formula  symmetry  case  observed  method  computed E_gap [eV]
hexagonal Fe₃GaPb₂  P6/mmm, hexagonal  -  -  DFT-PBEsol  0.00
trigonal Cd₂SnS₂Se  P3m1, trigonal  -  -  DFT-PBEsol  0.00
w-BAs  -  -4.5% strain applied along the [0001] axis  unstrained BAs (F-43m): band gap = 1.8 eV (approximate value)  DFT (r2SCAN)  0.96
2H delafossite CuAlO₂  -  -3.6% (112̄0) biaxial strain, out-of-plane dimension fixed  -  hybrid DFT (HSE06)  3.66
rhombohedral CaCdPH  R3̄m, rhombohedral  -  -  AM05  0.87
ScNbO4  C2/m  -  ScNbO4 (monoclinic wolframite-type, P2/c): band gap = 4.8 eV (powder, UV-vis diffuse reflectance)  DD-RSH-CAM  6.31
tetragonal CdHgZn₂Se₄  I4̄, tetragonal  -  -  evGW0@r²SCAN  1.48
rhombohedral LaPtCu₂  R3m, rhombohedral  -  -  DFT (r2SCAN)  0.00
trigonal AuAg₂Sn  P3m1, trigonal  -  -  DFT-PBEsol  0.00
triclinic CuInGeTe₃Se  P1, triclinic  -  -  DFT (LDA)  0.30
YZn2Ge  P4/mmm  +2.4% biaxial strain in the (001) plane  -  MN12-SX  0.00
tetragonal CaCuO₂  P4/mmm, tetragonal  +1% strain applied along the [100] axis  unstrained CaCuO2 (P4/mmm): band gap = 1.5 eV  hybrid DFT (HSE06)  0.00
monoclinic FrAu₂CuSe₂  C2/m, monoclinic  -1% strain applied along the [010] axis  -  DFT-PBEsol  1.12
purple plague (AuAl2)  Fm-3m  -1.2% biaxial strain in the (001) plane  unstrained AuAl2 (Fm-3m): band gap = 0 eV (a metal, no gap)  MN12-SX  0.00
rhombohedral Pb₂MgSnTe₄  R3m, rhombohedral  -  -  mBJ  0.68
Na2ZnGeSe4  Pc  -  -  vdW-DF3-opt2  1.62
CsCdClBr2  P21/m  -  -  AM05  3.10
monoclinic K₃NaN₄F₂  Cm, monoclinic  -  -  BEEF-vdW  0.00
orthorhombic TaWV₂S₈  Pmm2, orthorhombic  +0.8% (010) biaxial strain  -  HSE06+D3(BJ)  0.00
tetragonal TaCuGeSi  P4/nmm, tetragonal  -  -  hybrid DFT (HSE06)  0.00
orthorhombic Ta₅Mo  Cmmm, orthorhombic  -  -  hybrid DFT (HSE06)  0.00
Cu2HgSnSe2Te2  Fmm2  +1% uniaxial strain along [010], other dimensions held  -  v2-sregTM  0.00
triclinic Be₂Zn₄Se₄STe  P1, triclinic  -  -  hybrid DFT (HSE06)  2.72
cubic ZrNbAl₄  F4̄3m, cubic  +1% (001) biaxial strain  -  DFT (LDA)  0.00
orthorhombic SiSn  Pmma, orthorhombic  +3.6% (001) biaxial strain  -  hybrid DFT (HSE06)  0.17
tetragonal Ca₄ZnSe₅  I4̄m2, tetragonal  -  -  r²SCAN0  3.95
rhombohedral Cd₄SSe₃  R3m, rhombohedral  +1% (0001) biaxial strain  -  hybrid DFT (HSE06)  1.53
LaYPdZn  Amm2  -  -  hybrid DFT (HSE06)  0.00
orthorhombic SnSiO₄  Cmmm, orthorhombic  pressurized to 10 GPa  -  hybrid DFT (HSE06)  4.72
hexagonal TaNiAl  P6̄m2, hexagonal  same cell size and shape as TaNiGa  -  DFT-PBEsol  0.00
monoclinic TlMgCuS₂  P2/c, monoclinic  pressurized to 1.5 GPa  -  DFT (r2SCAN)  1.85
tetragonal AlZr₃Ti₂  P4/mmm, tetragonal  -  -  DFT (LDA)  0.00